Computed values

LDA gives Al2GeSiO7 (space group Cm) an E_form of -2.85 eV per atom.
PET-OMAD-S+D3(BJ) (machine-learned potential) gives marcasite-type RuAs2 a G_VRH of 106.0 GPa and an E_Hill of 261.3 GPa.
rev-vdW-DF2 predicts that Sn2OF2 (space group C2/m) (+1% biaxial strain in the (001) plane) has a computed E_g^dir of 2.636 eV.
PBEsol predicts that Ba1 O6 Ru2 Sn1 (space group P4/mmm) (at 8 GPa) has a computed band gap E_g of 0.00 eV.
In the lab, HfB2 (P6/mmm) shows a band gap of 0 eV (a metal, no gap). PBE predicts that AlB2-type HfB2 (space group P6/mmm) has a computed band gap E_g of 0.00 eV.
PBEsol predicts that Co1 Ni4 Si10 (space group Immm) (+1.2% biaxial strain in the (001) plane) has a maximum distance from Si to its first-shell neighbors of 2.348 Å and a relative change in the (001) interplanar spacing of -0.912 %.
LDA gives a two-dimensional (2D) nanosheet of Se2 Ti1 a WF of 5.44 eV.
Stillinger-Weber (force field) gives Cd3HgZn2S6 (space group Cm) a lowest ω_opt(Γ) (< 0 if imaginary) of 67.16 cm⁻¹.
When Ni (Fm-3m) is measured, the shear modulus is 76 GPa (typical value), the Young's modulus is 210 GPa (298 K), the C11 is 246.5 GPa (single crystal, 293 K, adiabatic), the C12 is 154.9 GPa (single crystal, 300 K), the C44 is 118 GPa (fcc, single crystal, 298 K) and the Poisson's ratio is 0.31 (fcc, 298 K). MACE-MPA-0 (machine-learned potential) predicts that fcc Ni has a G_VRH of 94.93 GPa, an E_Hill of 248.4 GPa, a second-order elastic constant C11 of 290.1 GPa, a second-order elastic constant C12 of 179.1 GPa, a second-order elastic constant C44 of 136.0 GPa and a Poisson's ratio (Hill) of 0.308.
LAK predicts that Ag2 O6 Sb1 Ta1 (space group R-3) (+5.4% shear strain between [1-100] and [0001]) (remark: doubtful) has an orientationally averaged effective hole mass (harmonic average) of 2.529 mₑ.
WC gives Al1 Ni2 W1 (space group Fm-3m) (on the lattice of TiNi2Al) a mean density of states in a window of roughly ±0.2 eV centred on E_F of 0.639 states/eV per atom, a mean magnitude of the group velocity on the Fermi surface of 4.046 10⁵ m/s and a maximum local spin moment of 0.000 μ_B.
In experiments on unstrained BaTiO3 (tetragonal, P4mm), the band gap is 3.2 eV. GW (G0W0@PBE) predicts that tetragonal BaTiO3 (+1% uniaxial strain along [100], other dimensions held) has a computed band gap E_g of 3.27 eV.
vdW-DF-C09 predicts that As1 I1 W1 (space group Pm) (-3% biaxial strain in the (001) plane) has a mean density of states in a window of roughly ±0.4 eV centred on E_F of 0.497 states/eV per atom, an energy relative to the unstrained structure of 23.51 meV per atom and a mean biaxial stress (tension positive) of -5.975 GPa.
PBE+D3(BJ) gives S3 Te1 W2 (space group Imm2) a V/N of 19.3 Å³/atom.
r2SCAN predicts that Nb2W3 (space group Fmmm) has an a-axis lattice constant of 3.208 Å, a b lattice parameter of 4.530 Å, a c-axis lattice parameter of 22.83 Å, a density of 14.76 g cm⁻³ and an average nearest-neighbor distance of 2.750 Å.
PBE predicts that C1 Si1 Ta1 W1 (space group R3m) has a mean density of states in a window of roughly ±0.2 eV centred on E_F of 0.721 states/eV per atom.
GFN1-xTB (tight binding) gives Mo2S3Se (space group Imm2) (-1.5% biaxial strain in the (001) plane) (remark: doubtful: it relaxed to a cell whose proportions differ from the given one's by over 8%) a V/N of 18.0 Å³/atom.
r2SCAN predicts that Bi2 Fe1 O6 Ru1 (space group R3) (-0.8% uniaxial strain along [0001]) has a mean density of states in a window of roughly ±0.2 eV centred on E_F of 0.357 states/eV per atom, a spin polarization ratio near the Fermi energy of -99.98 %, a maximum local spin moment of 3.935 μ_B, an energy relative to the unstrained structure of 0.288 meV per atom and a uniaxial stress (tension positive) of -0.653 GPa.
PBEsol predicts that Al3PAs2 (space group P3m1) (on the lattice of Ga3PAs2) has a computed band gap E_g of 1.25 eV.
MEAM (force field) gives face-centered cubic Co an energy with respect to the hexagonal close-packed structure of 3.62 meV per atom.
r2SCAN gives Mo6SbS8 (space group R-3) (+1.5% biaxial strain in the (0001) plane) a mean density of states in a window of roughly ±0.4 eV centred on E_F of 0.384 states/eV per atom, an energy relative to the unstrained structure of 3.351 meV per atom and a mean biaxial stress (tension positive) of 1.846 GPa.
LDA predicts that As1 B1 In1 Sb1 (space group Pmm2) has a mean density of states in a window of roughly ±0.2 eV centred on E_F of 0.475 states/eV per atom and a mean magnitude of the group velocity on the Fermi surface of 6.675 10⁵ m/s.
PBEsol gives Pb1 Te2 Zn1 (space group P3m1) a density of 6.266 g cm⁻³, an average nearest-neighbor distance of 2.800 Å, an a-axis lattice constant of 4.351 Å, a c-axis lattice parameter of 25.60 Å and a mean bond length between the Pb site and its 4 nearest neighbours of 3.107 Å.
PBEsol gives WVCN (space group P2/m) an E_form of -0.56 eV per atom.
HSE03 predicts that As2 Ge2 Te5 (space group P-3m1) (+2.4% biaxial strain in the (0001) plane) (remark: doubtful: the step to a band edge, which was taken from another method's bands, may not hold here) has a computed band gap E_g of 0.34 eV.
HSE06@PBE gives GaAlBN3 (space group P3m1) a computed band gap E_g of 4.16 eV.
PBE predicts that InGa2AlO6 (space group Cm) (+0.5% biaxial strain in the (100) plane) has an a-axis lattice constant of 12.67 Å, a b lattice parameter of 3.155 Å, a c-axis lattice parameter of 5.991 Å, a density of 5.367 g cm⁻³, an average nearest-neighbor distance of 1.877 Å and a minimum first-shell distance around In of 2.134 Å.
MACE-MPA-0 (machine-learned potential) predicts that Ge15 Si1 (space group Pm) (-4.5% uniaxial strain along [010]) has a V/N of 22.7 Å³/atom.
PBE gives C15 ZrV2 a mean density of states in a window of roughly ±0.2 eV centred on E_F of 1.859 states/eV per atom.
PBE predicts that spinel CoGa2O4 has an E_form of -1.53 eV per atom.
r2SCAN gives Nb1 P2 Ta1 (space group Pmmn) a density of 8.621 g cm⁻³, an average nearest-neighbor distance of 2.508 Å, an a-axis lattice constant of 3.487 Å, a b lattice parameter of 4.900 Å, a c-axis lattice parameter of 7.571 Å and a mean bond length between the P site and its 6 nearest neighbours of 2.562 Å.
PET-MAD-S 1.6 (machine-learned potential) gives Al7P2As5 (space group R3m) (+1% biaxial strain in the (0001) plane) a V/N of 22.6 Å³/atom.